Computed values

compound; symmetry; case; functional; remark; V/N [A^3/atom]; measured
Ca2SnO4; Pbam; -3% biaxial strain in the (001) plane; DFT (PBEsol); -; 12.4; unstrained Ca2SnO4 (Pbam): volume 13.02 Å³/atom (diffraction)
L12 Pt3In; -; -; HISS; -; 15.9; volume 15.86 Å³/atom (diffraction)
CaZn2; Imma, #74; -; DFT (PBEsol); -; 20.1; -
BaGa2H2; P-3m1; -; PBEsol+D3(BJ); -; 15.9; volume 17.40 Å³/atom (diffraction)
FeIr2Rh; I-4m2, #119; at p = 2 GPa; DFT (PBEsol); -; 13.2; -
In3GaAs4; Amm2; -; PET-OMAD-S (machine-learned potential); -; 28.4; -
Rb4SeS5; Cm, #8; -; PET-MAD-S 1.6 (machine-learned potential); -; 31.0; -
CoNi3Si8; Cmmm, #65; -; SOGGA; -; 12.7; -
TiNiCuSi2; I-4m2, #119; -; MACE-MPA-0 (machine-learned potential); -; 13.3; -
Ti3Sn; Pm-3n; -; OFR2; -; 17.6; -
ZnGa2SiAs4; I-42m, #121; ε_biax = +2% in the (100) plane; HISS; -; 22.4; -
YLuH4; P4/mmm, #123; m/n superlattice, m = 1, n = 1; WC; -; 10.7; -
Sc2AsSe; C2/m, #12; -; HSE06 hybrid DFT; -; 20.3; -
RaCu2Cl6; Immm, #71; -; HSE06 hybrid DFT; doubtful: it relaxed to a cell whose proportions differ from the given one's by over 8%; 25.9; -
Mg3Zn3SiO8; C2/m; -; SevenNet-l3i5 (machine-learned potential); -; 10.3; -
IrCuPt4; I422, #97; -; MS-PBEl; -; 14.9; -
otavite (CdCO3); R-3c; at 1.5 GPa; DFT-LDA; -; 10.7; CdCO3 (R-3c) at ambient pressure: volume 11.39 Å³/atom (diffraction)
Cu5Si; Cmmm, #65; -; vdW-DF2; -; 13.2; -
KHgBiBr3Cl3; P1; -; AM05; -; 35.8; -
Ga3AlP2Sb2; P3m1, #156; -; DFT (PBEsol); -; 24.2; -
Ba4GeS5; I4, #79; at p = 2 GPa; r2SCAN meta-GGA; -; 29.9; -
SrMg2Bi2; P-3m1, #164; -; HSE12s; -; 32.1; -
Cd2Zn3Se4Te; R3m, #160; -; r2SCAN meta-GGA; -; 26.2; -
TaGaF6; Fm-3m; -; HSE06 hybrid DFT; -; 24.0; -
V4TeSe; Imma, #74; -; r²SCAN+rVV10; -; 17.3; -
ZnLaSn; P4/nmm; -; DFT (PBEsol); -; 25.1; -
Pr2Cu2GeSn; P-6m2, #187; -; r2SCAN meta-GGA; -; 23.2; -
Mg2YN; R-3m, #166; -; HSE06 hybrid DFT; -; 19.3; -
BaCuSn2; R-3m, #166; -; r²SCAN+SOC; -; 28.0; -
Al3SnCu2; Fmm2, #42; -; optB86b-vdW; -; 16.2; -
Cu10SnGe; C2/m, #12; -; HISS; -; 12.9; -
KSrSCl; R3m; -; r2SCAN meta-GGA; -; 30.0; -